DFT results

AlCuK2Sb2 (space group Pmma), no spin
functional: PBE
V/N: 32.0 Å^3/atom

Ni4MnO5 (space group I4/mmm)
functional: r²SCAN+U
mass density: 6.45 g/cm³
E_hull (compound itself excluded from the hull): 22 meV per atom

CaN2Zr (space group R-3m)
functional: AFQMC on the volume (with the RPA's size correction and r²SCAN's curve)
AFQMC equilibrium volume: 13.25 Å^3/atom
bulk modulus from auxiliary-field quantum Monte Carlo: 169 GPa

C2MnN2 (space group P4_2nm)
functional: a study of an altermagnet's splitting in HSE06 (with r²SCAN's k-mesh correction)
average altermagnetic splitting ⟨ΔE⟩ from HSE06: 0.010 eV

AgAuS2Tl2 (space group P-1)
functional: HSE06
calculated E_g: 0.45 eV

MnCrCl4 (space group Fdd2)
functional: r2SCAN
mass density: 3.07 g/cm³
E_hull (compound itself excluded from the hull): 19 meV per atom
atomization energy per atom: 3.48 eV/atom

D03 Mg3Y
functional: PBE
shear modulus μ: 26 GPa
Young's modulus: 64 GPa

La3Au4Sn4 (space group Immm)
functional: r2SCAN
bulk modulus: 83 GPa

2H-CSi
functional: HSE06
calculated E_g: 3.16 eV
experimental value: band gap = 3.2 eV (2H)

CsNbTe3 (space group C222_1), no spin
functional: r²SCAN+rVV10
mass density: 5.70 g/cm³
atomization energy per atom: 3.81 eV/atom
DOS at the Fermi level: 0.24 per eV per atom

Ir3U (space group Pm-3m)
functional: r2SCAN
mass density: 20.68 g/cm³
E_hull (compound itself excluded from the hull): -110 meV per atom
atomization energy per atom: 7.38 eV/atom
DOS at the Fermi level: 0.97 per eV per atom

full-Heusler DyPd2Sb
functional: PBE
V/N: 19.8 Å^3/atom

Cl5I2SiW (space group P2_1/m)
functional: r²SCAN+U+rVV10
net magnetization: 0.00 Bohr magnetons per atom

GeHg2TeZr (space group P4/nmm)
functional: r2SCAN
V/N: 24.9 Å^3/atom

Cs2SiF6 (space group P-3m1)
functional: r2SCAN
mass density: 4.00 g/cm³
E_hull (compound itself excluded from the hull): 7 meV per atom
atomization energy per atom: 4.65 eV/atom

GeLa2Na2Sn (space group Pmm2)
functional: r2SCAN
V/N: 28.7 Å^3/atom

TiCl3 (space group P-1)
functional: PBE
formation energy per atom: -1.65 eV/atom
experimental value: TiCl3 (α, BiI3 type, R-3): formation enthalpy = -691 kJ/mol

CuS (space group C2/m)
functional: PBE
calculated E_g: 0.00 eV

AsHoSeTh (space group R3m)
functional: r2SCAN
formation energy per atom: -1.80 eV/atom

La2CuRhO6 (space group P21/c)
functional: r2SCAN
V/N: 12.2 Å^3/atom

Na2O3Ti (space group C2/c)
functional: HSE06
formation energy per atom: -2.51 eV/atom
experimental value: Na2O3Ti (A): formation enthalpy = -1576.1 kJ/mol (298 K)

La2Ni2O5 (space group Imm2)
functional: r²SCAN+U
net magnetization: 0.00 Bohr magnetons per atom

Cu3PS3Se (space group P2_1)
functional: DD-r²SCANH with spin-orbit coupling
smallest vertical gap relative to the band gap E_g, both from DD-r2SCANH: 0.10 eV

BaKNb2Se6 (space group P-6m2)
functional: r²SCAN+rVV10
formation energy per atom: -1.32 eV/atom

Sb2SnZn (space group I-42d)
functional: r2SCAN
formation energy per atom: -0.11 eV/atom

Al2Tc (space group I4/mmm)
functional: r2SCAN
formation energy per atom: -0.45 eV/atom

BaAuP (space group P63/mmc)
functional: r2SCAN
mass density: 7.84 g/cm³
E_hull (compound itself excluded from the hull): -128 meV per atom
atomization energy per atom: 3.99 eV/atom
DOS at the Fermi level: 0.07 per eV per atom

B4MnW3 (space group Pmm2)
functional: r2SCAN
V/N: 9.9 Å^3/atom

I3PbTl (space group Cmcm)
functional: PBE
calculated minimum vertical gap between the valence and conduction bands: 2.17 eV
experimental value: optical gap = 2.17 eV (at an unstated temperature, by optical absorption, on a single crystal)

OsSiTi2 (space group F-43m)
functional: PBE
net magnetization: 0.49 Bohr magnetons per atom

Ca2La2O2S3 (space group R-3m)
functional: r²SCAN+rVV10
mass density: 4.25 g/cm³
E_hull (compound itself excluded from the hull): -1 meV per atom
atomization energy per atom: 6.14 eV/atom

AlCoNiSi (space group P2_1)
functional: PBE
V/N: 11.6 Å^3/atom